compound & symmetry & case & theory & remark & calculated bandgap energy [eV] & measured \\
\hline
Co$_3$RuNb$_2$ & R$\bar{3}$m, no. 166 & +3% biaxial strain in the (0001) plane & SCAN & - & 0.0 & - \\
TiNi7 & P-6m2 & - & MS-B86bl & - & 0.0 & - \\
Mo4SeTe7 & P3m1 & - & rev-vdW-DF2 & - & 0.4 & - \\
AlB3N4 & Imm2 & - & HSE06@PBE & - & 4.0 & - \\
RbCsO$_2$ & C2/c, no. 15 & - & HSE & - & 3.3 & - \\
Sn$_3$PtSr & I4mm, no. 107 & - & LDA & - & 0.0 & - \\
MoNbSe2Te2 & P3m1 & - & HISS & - & 0.0 & - \\
Hf3Ru2Ni & I4/mmm & I4/mmm order with 67% unlike pairs & HSEsol & - & 0.0 & - \\
ilmenite-type CuVO3 & R-3 & +1.5% uniaxial strain along [0001] & r2SCANh & - & 1.3 & - \\
AgNiBa$_4$O$_8$ & Cmmm, no. 65 & -1% uniaxial strain along [100] & GGA-PBEsol & - & 0.0 & - \\
Ni$_4$Ca$_4$Si$_3$Ge & R3, no. 146 & +4.5% biaxial strain in the (0001) plane & LDA & - & 0.0 & - \\
GaPdBa & P2$_1$/c, no. 14 & on the lattice of CaPdGa & HISS & - & 0.0 & - \\
Co2Au10InSn3 & Cm & spins ferromagnetic & HSE & doubtful: it relaxed to a cell whose proportions differ from the given one's by over 8% & 0.0 & - \\
KTaO3 & Pm-3m & +2% biaxial strain in the (110) plane, other dimensions held & DD-PBE0 & - & 3.5 & unstrained KTaO3 (Pm-3m): band gap 3.5 eV (powder, diffuse reflectance) \\
AlRbSe$_2$O$_8$ & P$\bar{3}$m1, no. 164 & at 12 GPa & HSE & - & 5.6 & - \\
Al$_2$Ga$_4$PSb$_5$ & P3m1, no. 156 & +0.75% uniaxial strain along [1-100] & HSEsol & - & 0.3 & - \\